r²SCAN gives sodium molybdenum bromide (Na2MoBr6) (space group R-3) (under uniaxial strain of -4.5% in the [11-20] direction, other dimensions fixed) a net magnetic moment of 0.2 μB per atom. r²SCAN predicts that cadmium zinc sulfide (CdZn3S4) (space group Amm2) (biaxially strained by +1.6% in the (001) plane) (remark: without LO-TO splitting) has a highest zone-center phonon frequency of 328 cm⁻¹. mBJ gives beryllium tin zinc telluride (Be2SnZn2Te5) (space group Imm2) a computed band gap of 1.1 eV. MN15-L gives MgBeAsH (space group P3m1) (remark: doubtful: the gap is so narrow that the bands may be inverted) a mean electron effective mass of 0.34 electron masses. PBEsol predicts that Ag2Cd2In2TeSe5 (space group P1) has a formation energy of -0.4 eV per atom. GFN1-xTB (tight binding) gives Ge3 Si6 Sn1 (space group Imm2) (biaxially strained by +1.5% in the (100) plane) a volume of 24 Å³ per atom. PBEsol gives cadmium tin selenide (Cd4SnSe5) (space group I4/mmm) (uniaxial strain ε = -1% along [110]) a lowest optical phonon at the zone centre (negative if imaginary) of 31.66 cm⁻¹. OFR2 gives Nb3Au intermetallic (space group Pm-3n) (biaxially strained by +3% in the (111) plane) a volume of 18 Å³ per atom. Experiment gives unstrained Nb3Au (Pm-3n) a volume of 17.73 Å³/atom (diffraction). r²SCAN-L gives manganese zinc silicide (MnZnSi) (space group P4/nmm) (remark: not the ground state) a density of states within about 0.2 eV of the Fermi level of 0.534 states/eV per atom, a spin polarisation near the Fermi level of -19.37 % and a largest spin moment on one atom of 2.081 μB. HSE06 predicts that B1 C1 La4 Pd2 Zn2 (space group I4/mmm) (uniaxial strain ε = -1.2% along [100]) has a density of states within about 0.2 eV of the Fermi level of 0.470 states/eV per atom, an energy relative to the unstrained cell of 0.508 meV/atom and a uniaxial stress, positive in tension of -0.608 GPa. PBEsol gives Ba3CaMg2 intermetallic (space group P4/mmm) a volume of 43 Å³ per atom. EAM (force field) predicts that Ni2PtPd intermetallic (space group P4/mmm) (remark: without LO-TO splitting) has a highest zone-center phonon frequency of 258 cm⁻¹.